Compound & Space group & System & Theory & Remark & Result & experiment \\
\hline
HfZrAsP & P63mc & - & PET-OMat-S (machine-learned potential) & - & formation energy -1.27 eV/atom & - \\
HP-Bi2O3 & - & (10-10)-plane biaxial strain: +0.8% & r2SCANh+SOC & - & volume 16.3 Å³/atom & unstrained Bi2O3 (P-421c): volume = 16.88 Å³/atom (diffraction) \\
In3Al2As3Sb2 & R3m & +3% biaxial strain in the (10-10) plane & DFT-PBEsol & without LO-TO splitting & highest zone-center phonon 332 cm-1 & - \\
Zn4S3Te & R3m & - & vdW-DF2 & - & volume 24.2 Å³/atom & - \\
AgAlTeSe & I212121, #24 & - & WC & doubtful: it includes the strain energy of another functional's geometry & energy of mixing from AgAlTe2 and AgAlSe2 in the I-42d structure 15.80 meV/atom & - \\
BaPb2O3 & C2/c & - & MACE-MPA-0 (machine-learned potential) & - & elastic Debye temperature 164.4 K & - \\
Pd5AgTe & P4/mmm, #123 & - & PET-OMat-S (machine-learned potential) & - & elastic constant C44 54.14 GPa; Poisson's ratio (Hill average) 0.372; longitudinal speed of sound in a polycrystal 4.080 km/s; transverse speed of sound in a polycrystal 1.842 km/s; elastic Debye temperature 237.8 K & - \\
ordered In0.4Al0.6As0.6P0.4 & Imm2, #44 & - & DD-PBE0 & - & calculated smallest direct gap 1.748 eV & - \\
Rb2TeO3 & P321, #150 & - & DFT-PBEsol & - & lowest optical phonon at the zone centre (negative if imaginary) 57.32 cm⁻¹; mean electronic relative permittivity 2.882; long-wavelength refractive index (mean over directions) 1.698; birefringence (extraordinary less ordinary index) -0.047 & - \\
chalcopyrite MgSiP2 & - & under uniaxial strain of -0.75% in the [001] direction & PET-MAD-S 1.6 (machine-learned potential) & - & volume 20.9 Å³/atom & unstrained MgSiP2 (I-42d): volume = 20.65 Å³/atom (diffraction) \\
BaFeO3 & Pm-3m, #221 & -2.25% (001) biaxial strain, out-of-plane dimension fixed & BEEF-vdW & - & magnetic moment 0.70 μB/atom & unstrained BaFeO3 (cubic perovskite, Pm-3m): saturation moment per atom = 0.7 μB (powder, in a saturating field, magnetisation) \\
Cs2TiF4Cl2 & C2/m & at 1 GPa & DFT-HSE06 & - & calculated smallest direct gap 4.943 eV & - \\